Computed values

Task: estimate the DFT (PBEsol) result for the C54 TiSi2(1 0 0) surface (t_film = 6.0 Å).
Answer: average nearest-neighbour interatomic distance 2.472 angstrom, slab thickness between the outermost nuclei 4.678 angstrom and shortest interatomic contact 2.436 angstrom

As measured, SrTiO3 (I4/mcm) has a band gap of 3.26 eV (perovskite, single crystal, 3 K, optical absorption).
Q: What does r2SCAN meta-GGA give for tetragonal SrTiO3 (I4/mcm)?
A: The calculated energy gap is 2.38 eV.

Q: What does MACE-MPA-0 (machine-learned potential) give for GdYN2 (P4/mmm)?
A: The atomic volume is 15.2 Å^3/atom.

Task: estimate the DFT (PBEsol) result for the (11-20) surface of MgZn3O4 (P3m1) (8.1 Å film).
Answer: E_vac − E_VBM 5.87 eV

Task: estimate the HSE06 hybrid DFT result for ZrSiC2 (P3m1).
Answer: calculated max. energy gap near EF 1.897 eV and calculated electronic gap between occupied and empty levels 1.897 eV

Task: estimate the SevenNet-0 (machine-learned potential) result for TiIrO4 (Cmmm).
Answer: polycrystalline shear modulus in the Voigt-Reuss-Hill approximation 68.62 GPa and isotropic Young's modulus in the Voigt–Reuss–Hill (VRH) scheme 186.6 GPa

Q: What does r2SCAN meta-GGA give for GeCSi10 (Cm)?
A: The atomic volume is 18.6 Å^3/atom.

Task: estimate the DFT (PBE) result for Ru2Ni2SnGeSi2 (Pm).
Answer: mean interatomic distance between germanium and its 8 nearest neighbouring atoms 2.643 angstrom and mean interatomic distance between tin and its 8 nearest neighbouring atoms 2.688 angstrom

Task: estimate the DFT (PBEsol) result for the L11 NiCu(10-10) surface (R-3m) (t_film = 4.3 Å).
Answer: total magnetic moment per atom 0.24 Bohr magnetons per atom

Q: What does DFT (PBEsol) give for the (010) surface of Ti2CN (C2/m) (6.0 Å film) (remark: doubtful)?
A: The DOS within ~0.2 eV of EF is 0.504 states/eV per atom.

Q: What does DFT (PBE) give for a H_i[0] center in Hf3SSe5 (P3m1) (supercell size: 36 atoms, reference: pure elements) (remark: doubtful: it includes the strain energy of another functional's geometry)?
A: The E_f is 0.98 eV.

Q: What does MACE-MPA-0 (machine-learned potential) give for ordered Ta0.25Nb0.75O2 (Cmmm)?
A: The atomic volume is 12.2 Å^3/atom.

Task: estimate the HSE06@PBE result for the (11-20) surface of CsICl2 (R-3m) (15.0 Å film).
Answer: calculated lowest direct bandgap 3.437 eV

Task: estimate the DFT (PBE) result for the pyrite-type PtBi2(0 0 1) surface (Pa-3) (t_film = 13.4 Å).
Answer: E_vac − EF 4.15 eV

Task: estimate the LAK result for a S_Mo[0] center (next to 6 S) in ordered MoS1.5Se0.5 (P3m1) (supercell size: 24 atoms, reference: pure elements) (remark: doubtful: it includes the strain energy of another functional's geometry).
Answer: E_f 7.28 eV

Measurements on MnBi2Te4 (R-3m) find a band gap of 0.06 eV (film, 2 layers, 7 eV laser ARPES).
Q: What does PBE+D3(BJ) give for a free-standing 2D crystal of MnBi2Te4 (R-3m) (1L nanosheet)?
A: The calculated energy gap is 0.61 eV.

Q: What does DFT-LDA give for the TiAsTe(1 0 0) surface (Immm) (t_film = 7.1 Å) (remark: doubtful: it includes the strain energy of another functional's geometry)?
A: The surface energy per unit area is 1.31 J m-2.

Task: estimate the DFT (PBEsol) result for the W2MoTaN4(11-20) surface (P3m1) (t_film = 4.3 Å).
Answer: E_vac − EF 4.31 eV

Task: estimate the DFT (PBEsol) result for Ti3CN2 (I4/mmm).
Answer: DOS within ~0.2 eV of EF 0.345 states/eV per atom

Task: estimate the DFT (PBEsol) result for Zn substituting for Cu (site 2 of 2) in Ni3Cu3Sn2 (Pmm2) (1 in 12).
Answer: a-axis lattice constant 4.277 angstrom, b-axis lattice constant 5.370 angstrom, unit-cell parameter c 4.563 angstrom, average nearest-neighbor distance at the 12-coordinate dopant site 2.675 angstrom and relative change in mean atomic volume 0.673 %

Task: estimate the WC result for the CoCu4(1 0 0) surface (C2/m) (t_film = 7.3 Å).
Answer: DOS within ~0.2 eV of EF 0.882 states/eV per atom, spin polarization near the Fermi level -56.81 % and maximum local spin moment 1.579 μB

Q: What does DFT (PBE) give for a free-standing 2D crystal of InSb3Se2STe3?
A: The mixing enthalpy ΔH_mix with respect to InSb3Se3Te3 and InSb3S3Te3 in the same 2D structure is 3.074 meV atom⁻¹.

Task: estimate the DFT (PBEsol) result for the MgNi2Ga(1 1 0) surface (Fm-3m) (t_film = 6.2 Å).
Answer: calculated energy gap 0.00 eV

Task: estimate the RPBE result for a Br_S center (site 5 of 5) in ordered Mg0.4Zn0.6S (R3m) (20% Br-doped).
Answer: calculated max. energy gap near EF 1.508 eV and calculated electronic gap between occupied and empty levels 0.000 eV

Task: estimate the DFT (PBE) result for a Si_Ga center in ScInGaN3 (P3m1) (substituted fraction x = 1/4) (remark: doubtful: it includes the strain energy of another functional's geometry).
Answer: energy of substitution 0.38 eV

Q: What does DFT (PBEsol) give for a Ni_Mn center in NaMnSb (P4/nmm) (substituted fraction x = 1/8) (remark: doubtful: the moment doesn't fit the electron count, so bands are partly filled on this k-mesh)?
A: The M_tot per cell is 3.238 μB and the maximum local spin moment is 3.529 μB.

In experiments on Ta2O5 (phase not stated), the formation enthalpy is -489 kcal/mol, or -3.029 eV/atom (298 K).
Q: What does AM05 give for Ta2O5 (Pmmn) (remark: doubtful: it includes the strain energy of another functional's geometry)?
A: The E_f is -2.85 eV per atom.

Task: estimate the DFT-LDA result for HfWO4 (Pc).
Answer: DOS within ~0.4 eV of EF 0.365 states/eV per atom

Q: What does DFT-LDA give for the In(0 0 1) surface (Cmce) (t_film = 7.6 Å) (remark: doubtful)?
A: The DOS within ~0.2 eV of EF is 0.447 states/eV per atom.

Q: What does DFT (PBE) give for ordered Ge0.375Si0.625 (Cm)?
A: The calculated energy gap is 0.57 eV.

Task: estimate the DFT (PBEsol) result for Y substituting for Hf (site 2 of 3) in Hf3W3Al2C4 (P3m1) (1 in 12) (remark: doubtful: the cells may differ in a second way, such as a distortion that only some of them made, so their differences needn't come from the stated change).
Answer: DOS within ~0.4 eV of EF 0.382 states/eV per atom

Task: estimate the HSE06 hybrid DFT result for a free-standing 2D crystal of scacchite (MnCl2) (3L) (remark: not the ground state).
Answer: total magnetic moment per atom 1.67 Bohr magnetons per atom